greenockite (CdS) / PBEsol on HSE06 bands+SOC / μ$_h$ (⊥ c, 300 K): 26.09 cm2/V·s / μ$_h$ (∥ c, 300 K): 19.46 cm2/V·s / mean μ$_p$ within the strained plane at T = 300 K: 22.77 cm2/V·s / μ$_h$,⊥ (⊥ to strained plane, T = 300 K): 26.09 cm2/V·s; vs experimental value: hole mobility = 15 cm²/(V s) (in the basal plane, 295 K, drift mobility, time of flight), hole mobility = 50 cm²/(V s) (hexagonal, 300 K, highest reported)